C24H16N2 (Cm): theory against experiment

Volume: calculated: r2SCAN+rVV10 9.24 Å³/atom | expt.: 9.63 Å³/atom (120 K, diffraction)